Calculated properties

| Compound | Space group | Case | measured | Theory | Result |
|---|---|---|---|---|---|
| NiNbSbO6 | P-42_1m, tetragonal | - | - | r2SCAN+U | volume per atom 11.3 Å^3/atom |
| Ta2Nb2C3S2 | R3m | - | - | r2SCAN+D4 | formation enthalpy -0.87 eV atom⁻¹ |
| ordered Ga0.5Al0.5P | R3m, rhombohedral | temperature: 300, grain: 20 | - | Boltzmann equation in PET-MAD, on a structure that the potential relaxed and DFT didn't | average lattice thermal conductivity at room temperature for a grain size of 20 nm (BTE, machine-learning potential) 7.72 W m⁻¹ K⁻¹ |
| BaTaN2 | P4/nmm, tetragonal | (001) facet | - | r2SCAN meta-GGA | surface energy per unit area 0.21 J m-2 |
| RuAs4 | P21/c | - | - | HSE06 hybrid DFT | calculated smallest direct band-gap energy Eg,dir 0.95 eV; calculated SOC-corrected band gap 0.72 eV |
| CrZrSbO6 | P-31c | - | - | r2SCAN+U | density ρ 5.85 g/cm³; energy relative to competing phases 44 meV per atom |
| CsCuHfTe3 | Cmcm, orthorhombic | - | - | r2SCAN+rVV10 | magnetic moment 0.00 μB per atom |
| ZnSb2 | Pna2_1, orthorhombic | temperature: 300 | - | r2SCAN meta-GGA | highest principal lattice thermal conductivity (LTC) at room temperature from an r2SCAN phonon BTE calculation 7.70 W m⁻¹ K⁻¹; κL (avg., isotopically pure, 300 K, r2SCAN-BTE) 7.01 W m⁻¹ K⁻¹; four-phonon (4ph) share of scattering among the phonons responsible for heat transport at room temperature from the Peierls–Boltzmann equation in r2SCAN 9.5 %; phonon mean-free-path at a normalised accumulated thermal conductivity of 0.5 at room temperature (Peierls–Boltzmann equation, r²SCAN) 202.0 nm; a-axis lattice thermal conductivity at room temperature (r2SCAN, phonon BTE) 6.20 W m⁻¹ K⁻¹; component of the lattice thermal conductivity tensor along b at room temperature (DFT-r2SCAN, BTE) 6.91 W m⁻¹ K⁻¹ |
| YCCl | C2/m, monoclinic | - | - | r2SCAN meta-GGA | density ρ 3.68 g/cm³; energy relative to competing phases 20 meV per atom; cohesive energy 5.84 eV atom⁻¹; DOS at the Fermi level 0.24 per eV per atom |
| CdI2-type RhTe2 | - | - | - | r2SCAN meta-GGA | shear modulus G 17 GPa; elastic modulus 47 GPa |
| Ag2HgP8 | P2_1/c, monoclinic | - | - | r2SCAN meta-GGA | calculated energy gap 0.93 eV |
| CoNi | Pm-3m, cubic | - | - | r2SCAN meta-GGA | volume per atom 11.0 Å^3/atom |
| Ca2V2O7 | P-1, triclinic | - | band gap 2.67 eV (powder, UV-visible absorption edge) | HSE06 hybrid DFT | calculated energy gap 4.67 eV |
| Cu2BeSiSe4 | I-4, tetragonal | - | - | GGA-PBEsol | magnetic moment 0.00 μB per atom |
| BeCP2 | I-42d, tetragonal | temperature: 300 | - | HSE06 hybrid DFT | largest eigenvalue of the κl tensor at room temperature (HSE06 + BTE) 187.09 W m⁻¹ K⁻¹; average isotopically pure lattice thermal conductivity at room temperature (BTE, HSE06) 180.47 W m⁻¹ K⁻¹; τ_4ph⁻¹/τ_tot⁻¹ for heat-carrying phonons at room temperature (HSE06, Boltzmann equation) 3.0 %; Λ50 at room temperature (phonon BTE, HSE06) 404.4 nm; a-axis lattice thermal conductivity at room temperature (BTE, HSE06) 176.76 W m⁻¹ K⁻¹; lattice thermal conductivity κb at room temperature from HSE06 BTE calculations 176.76 W m⁻¹ K⁻¹ |
| MgBe2N2 | P-3m1 | - | - | r2SCAN meta-GGA | incompressibility 198 GPa |
| SrWSiN4 | P1, triclinic | - | - | r2SCAN meta-GGA | shear modulus G 51 GPa; elastic modulus 128 GPa |
| wolframite-type GaTaO4 | P2/c, monoclinic | - | - | a fit to the RPA's screening (on r2SCAN's bands) | inverse screening length μ 1.47 Å⁻¹ |
| CsNaCaI3Br | Pnma, orthorhombic | - | - | r2SCAN meta-GGA | calculated energy gap 3.87 eV |
| Ca2PO3N | Pnma | - | - | HSE06 hybrid DFT | calculated smallest direct band-gap energy Eg,dir 5.48 eV |
| ZrTe2S | P2_1/m, monoclinic | (001) facet | - | r2SCAN+D4 | workfunction 4.80 eV |
| BeCdGe2P4 | I-4, tetragonal | - | - | HSE06 hybrid DFT | calculated energy gap 1.72 eV |
| Hf2O3 | P-4m2 | - | - | r2SCAN meta-GGA | magnetic moment 0.00 μB per atom |
| BaCaCd2Sn2P4 | R3m, rhombohedral | temperature: 600, bands: hse06, carriers: holes, doping: 19 | - | perturbation theory (r2SCAN) | ε∞ (AMSET input) 14.4 |